Calculated properties

## Sr2CN2F2 (space group P-3m1)
PBEsol results
cell volume per atom: 17 Å^3/atom

## HfS2 (space group Fd-3m)
r²SCAN results
remark: without LO-TO splitting
top zone-centre optical mode: 338 cm-1
experiment: HfS2 (P-3m1): highest zone-centre phonon = 338 cm⁻¹ (Raman at room temperature)

## Al2In2As3P (space group R3m)
PET-MAD-S 1.6 (machine-learned potential) results
lowest optical-branch frequency at the BZ center (negative for an imaginary mode): 45.12 cm-1

## SrHfNiAs2 (space group I-4m2)
r²SCAN results
lowest optical-branch frequency at the BZ center (negative for an imaginary mode): 76.98 cm-1

## Ba2P2O7 (space group C2/m), on the lattice of Sr2P2O7
PBEsol results
lowest optical-branch frequency at the BZ center (negative for an imaginary mode): -96.40 cm-1
average electronic part of the relative permittivity: 3.042
orientationally averaged refractive index in the long-wavelength limit: 1.744

## Cd2BN2Cl (space group C2/c)
r²SCAN results
remark: without LO-TO splitting
top zone-centre optical mode: 1726 cm-1

## ZnMg3Se2Te2 (space group R3m)
PET-OMat-S (machine-learned potential) results
formation energy per atom: -0.9 eV per atom

## LiCa2SrBa (space group P4/mmm)
PBEsol results
elastic stiffness coefficient c33: 25.75 GPa
elastic stiffness coefficient c44: 5.14 GPa
unscreened plasma energy averaged over polarisation directions: 2.036 eV
in-plane Drude plasma frequency: 1.966 eV
intraband plasma frequency ω_p (E ∥ c): 2.170 eV
direction-averaged ρλ: 27.50 10⁻¹⁶ Ω m²

## AlGa2Sb3 (space group P31m)
PBEsol results
remark: doubtful
c-axis lattice thermal conductivity at 300 K: 26.31 W/(m·K)
direction-averaged lattice contribution to the thermal conductivity at 300 K with every element isotopically pure: 26.20 W/(m·K)

## Ga2Tl2Se3Te (space group R3m), under biaxial strain of +2.4% in the (0001) plane
PET-OMat-S+D3(BJ) (machine-learned potential) results
remark: without LO-TO splitting
top zone-centre optical mode: 266 cm-1

## Mg2AgZn2Hg (space group C2/m)
WC results
DOS within ~0.2 eV of E_F: 0.266 states/eV per atom

## Au3Sb (space group I4/mmm)
MS-PBEl results
formation energy per atom: 0.0 eV per atom

## VHfC (space group Pmn21)
r²SCAN results
total EPC strength λ: 0.809
electron mean free path λ (300 K): 2.159 nm

## Ag2POF5 (space group Imm2)
r²SCAN results
mass per unit volume: 4.160 g/cm3
mean nearest-neighbour (NN) spacing: 1.757 Å
cell parameter a: 5.948 Å
unit cell dimension b: 7.834 Å
lattice parameter c: 6.129 Å
avg. NN distance at the P site (6 neighbors): 1.647 Å

## Zn2CaSi (space group R-3m)
optB86b-vdW results
formation energy per atom: -0.2 eV per atom

## TiN2O6F2 (space group P-3)
HSE06+D3 results
theoretical min. direct gap: 4.380 eV

## MgHg6Se5Te2 (space group R3m)
N12 results
cell volume per atom: 31 Å^3/atom

## In4HgSeTe2 (space group P2/m)
HSEsol results
remark: doubtful: differences from other cells or methods may come from unequal k-meshes, smearings or other settings
DOS within ~0.2 eV of E_F: 0.328 states/eV per atom

## Al2Ir2Ge (space group P-3m1)
PBEsol results
DOS within ~0.2 eV of E_F: 0.386 states/eV per atom
G_H: 78.61 GPa
polycrystalline Young's modulus (Hill): 207.7 GPa
elastic stiffness coefficient c11: 294.5 GPa
elastic stiffness coefficient c12: 152.1 GPa
elastic stiffness coefficient c13: 137.1 GPa

## HoBa2SbO6 (space group Fm-3m), under biaxial strain of -1.5% in the (001) plane
PBE0-1/3 results
remark: not the ground state
theoretical bandgap energy: 7.3 eV

## Hg2Cd3S5 (space group R3m)
Stillinger-Weber (force field) results
lowest optical-branch frequency at the BZ center (negative for an imaginary mode): 40.63 cm-1

## Mg3SeO2 (space group Cmc21)
PBEsol results
S-wave velocity of the polycrystalline material: 3.223 km s⁻¹
Debye temperature Θ_D from the average sound velocity: 434.4 K

## BeK2GeTe4 (space group I-4), +3% biaxial strain in (001), no Poisson relaxation
r²SCAN results
mean nearest-neighbour (NN) spacing: 2.802 Å
shortest center-to-vertex distance in the Te coordination polyhedron: 2.490 Å
maximum distance from Te to its first-shell neighbors: 2.647 Å

## Cu2RhMg (space group P4/mmm)
r2SCAN+SOC results
cell volume per atom: 13 Å^3/atom

## In3Cd2NaBa6 (space group Immm)
r²SCAN results
maximum distance from Na to its first-shell neighbors: 4.304 Å

## MgZn2S3 (space group Immm)
MACE-MPA-0 (machine-learned potential) results
cell volume per atom: 17 Å^3/atom

## TlNaSe2 (space group P-6m2)
WC results
cell volume per atom: 28 Å^3/atom

## AlNb (space group Cmmm)
PBEsol results
DOS within ~0.2 eV of E_F: 0.473 states/eV per atom
⟨v_F⟩: 5.250 10⁵ m/s
unscreened plasma energy averaged over polarisation directions: 5.462 eV
direction-averaged ρλ: 11.39 10⁻¹⁶ Ω m²

## Al3InP4 (space group P3m1)
r²SCAN results
theoretical bandgap energy: 1.8 eV

## HfBaAs2O8 (space group C2/m)
evGW@r2SCAN results
theoretical bandgap energy: 7.7 eV

## NbRuIr2 (space group P4/mmm)
PBEsol results
DOS within ~0.2 eV of E_F: 0.660 states/eV per atom
⟨v_F⟩: 5.291 10⁵ m/s
G_H: 192.3 GPa
polycrystalline Young's modulus (Hill): 483.3 GPa
elastic stiffness coefficient c11: 494.8 GPa
elastic stiffness coefficient c12: 248.5 GPa

## Au3KCs2Br6 (space group C2/m)
HSE06 results
formation energy per atom: -1.1 eV per atom